Simulation summary

* Zn₂MgO₃ [P3m1, #156], -3% [1-100] uniaxial strain: HSE06@PBE calculated E_gap 3.03 eV [expt.: Zn2MgO3 (alloy, P63mc): band gap = 3.99 eV (film, optical transmission)]
* ordered CuSe₀.₅Te₀.₅ [P-6m2, #187], +1.6% [0001] uniaxial strain: LDA calculated E_gap 0.00 eV